First-principles data

According to PBEsol, half-Heusler TiPtSn has a Poisson's ratio (Hill) of 0.324, a longitudinal wave velocity of the polycrystalline aggregate of 4.756 km/s, a transverse wave speed cT in a polycrystalline solid of 2.429 km/s and a Debye characteristic temperature from elastic data of 301.4 K.
According to PBE, ScP in No. 225 (fixed ScAs cell) has a Poisson's ratio (Hill) of 0.191, a longitudinal wave velocity of the polycrystalline aggregate of 6.670 km/s, a transverse wave speed cT in a polycrystalline solid of 4.123 km/s and a Debye characteristic temperature from elastic data of 493.1 K.
In experiments on PbTe (Fm-3m), the Poisson's ratio is 0.28 (300 K, from measured sound speeds, ultrasonic pulse-echo), the longitudinal speed of sound is 2807 m/s, the transverse speed of sound is 1610 m/s (rock-salt, ultrasonic) and the Debye temperature is 125 K (cubic, single crystal). At the PBE level, altaite (PbTe) shows a Poisson's ratio (Hill) of 0.241, a longitudinal wave velocity of the polycrystalline aggregate of 3.006 km/s, a transverse wave speed cT in a polycrystalline solid of 1.757 km/s and a Debye characteristic temperature from elastic data of 177.0 K.
As measured, CdTe (F-43m) has a Poisson's ratio of 0.41 (zincblende), a longitudinal speed of sound of 3.35 km/s (zincblende), a transverse speed of sound of 1.7 km/s (zincblende, 300 K) and a Debye temperature of 158 K (sphalerite, best fit to thermal property data). At the PBEsol level, zinc-blende CdTe in F-43m shows a Poisson's ratio (Hill) of 0.349, a longitudinal wave velocity of the polycrystalline aggregate of 3.232 km/s, a transverse wave speed cT in a polycrystalline solid of 1.558 km/s and a Debye characteristic temperature from elastic data of 160.4 K.
At the PBEsol level, zinc-blende SiGe in F-43m shows a Poisson's ratio (Hill) of 0.213, a longitudinal wave velocity of the polycrystalline aggregate of 6.339 km/s, a transverse wave speed cT in a polycrystalline solid of 3.829 km/s and a Debye characteristic temperature from elastic data of 454.9 K.
In experiments on RbCl (Fm-3m), the Poisson's ratio is 0.298 (NaCl structure, polycrystal, 298 K, Voigt-Reuss-Hill average of single-crystal constants, from single-crystal elastic constants), the longitudinal speed of sound is 3.07 km/s (298 K), the transverse speed of sound is 1.66 km/s (at 298 K) and the Debye temperature is 168.8 K (NaCl structure, from elastic constants, near 0 K). At the PBEsol level, B1 RbCl shows a Poisson's ratio (Hill) of 0.283, a longitudinal wave velocity of the polycrystalline aggregate of 3.109 km/s, a transverse wave speed cT in a polycrystalline solid of 1.710 km/s and a Debye characteristic temperature from elastic data of 173.4 K.
According to LDA, rock-salt MgS in Fm-3m has a Poisson's ratio (Hill) of 0.216, a longitudinal wave velocity of the polycrystalline aggregate of 7.620 km/s, a transverse wave speed cT in a polycrystalline solid of 4.587 km/s and a Debye characteristic temperature from elastic data of 588.9 K.
According to PBE, zinc-blende BeS has a Poisson's ratio (Hill) of 0.211, a longitudinal wave velocity of the polycrystalline aggregate of 8.774 km/s, a transverse wave speed cT in a polycrystalline solid of 5.308 km/s and a Debye characteristic temperature from elastic data of 716.4 K.